PF3 in No. 40 / r2SCAN+D3(BJ)-ATM / volume 17.4 Å³/atom
CaCu4In in No. 216 / DFT-PBEsol / volume 15.2 Å³/atom
LaOsSi3 in No. 107 / optB86b-vdW / volume 18.3 Å³/atom
K3H2F in No. 71, under 1.5 GPa pressure / DFT-PBEsol / volume 19.3 Å³/atom
TaPO5 in P4/nmm / DFT-r2SCAN / volume 11.9 Å³/atom [observed: TaPO5 (P21/c): volume 14.08 Å³/atom (diffraction)]
VWCo2Sb2 in No. 115 / TM / volume 16.5 Å³/atom
Rh7Al in No. 225 / OFR2 / volume 13.5 Å³/atom
Sn3STe3Se2 in P1 / rVV10 / volume 29.1 Å³/atom